C12H20N2O6 (P-1): theory against experiment

### Volume
| source | value | notes |
|---|---|---|
| r2SCAN+rVV10 | 8.03 Å³/atom | calculated |
| measured | 8.61 Å³/atom | 120 K, diffraction |